When ScTaO4 (Cmmm) (-1.2% biaxial strain in the (001) plane) is calculated with MACE-MPA-0 (machine-learned potential), the strain-induced change in total energy is 3.893 meV/atom and the mean in-plane normal stress in the tension-positive convention is -4.344 GPa.

We ran DFT-PBEsol on ordered PbS0.2Te0.8 (R3m) and found that its hole effective mass m_h* harmonically averaged over directions is 0.654 mₑ.

In experiments on unstrained SiC (P3m1), the volume is 10.33 Å³/atom (diffraction). When 21R-SiC (R3m) (+3% uniaxial strain along [1-100]) is calculated with SevenNet-l3i5 (machine-learned potential), the cell volume per atom is 10.7 Å^3/atom.

As measured, AlSb (zincblende, F-43m) has an electronic permittivity of 9.88 (300 K). We ran DFT-PBEsol on wurtzite AlSb (remark: doubtful) and found that its mean high-frequency relative permittivity is 11.70.

We ran EAM (force field) on hcp Fe (uniaxial strain ε = +1.5% along [11-20]) and found that its lowest zone-centre optic mode frequency (negative when imaginary) is 111.8 cm⁻¹.

When cubic BaZrO3 (Pm-3m) (started as Amm2) is calculated with DFT-PBEsol, the energy relative to the Pm-3m phase is 0.00 meV/atom.

When a sheet of ordered Sn0.5Ge0.5S2 (uniaxial ΔL/L_0 = -2% along the in-plane direction orthogonal to a shortest lattice vector) is calculated with WC, the electron affinity is 5.95 eV.

We ran PET-MAD-S 1.6 (machine-learned potential) on HgZn2Sn3P6 (P-4m2) ((110) biaxial strain, ε = +2%) and found that its cell volume per atom is 24.0 Å^3/atom.

We ran DFT-PBE on ordered In0.5Ga0.5As (P3m1) and found that its cell volume per atom is 26.7 Å^3/atom.

Measurements on unstrained CsBr (CsCl type, Pm-3m) find a band gap of 7.3 eV (mostly low-temperature values). When CsBr (Fm-3m) (in the RbBr lattice) is calculated with DFT-HSE06, the calculated energy band gap is 5.91 eV.

We ran rev-vdW-DF2 on TlGaSeTe (Cm) and found that its ρ_calc is 7.052 g/cm3, its nearest-neighbor distance averaged over all atoms is 2.614 Å, its lattice parameter a is 11.97 Å, its unit-cell edge length b is 4.108 Å, its c-axis lattice parameter is 4.909 Å and its interaxial angle β in the conventional cell is 110.3 °.

We ran DFT-PBEsol on ordered AlP0.2As0.8 (R3m) ((0001) biaxial strain, ε = +1%) and found that its lattice parameter a is 4.027 Å, its c-axis lattice parameter is 48.56 Å, its ρ_calc is 3.400 g/cm3, its nearest-neighbor distance averaged over all atoms is 2.440 Å, its shortest As–neighbor distance in the first coordination shell is 2.459 Å and its maximum first-shell As–neighbour separation r_max is 2.465 Å.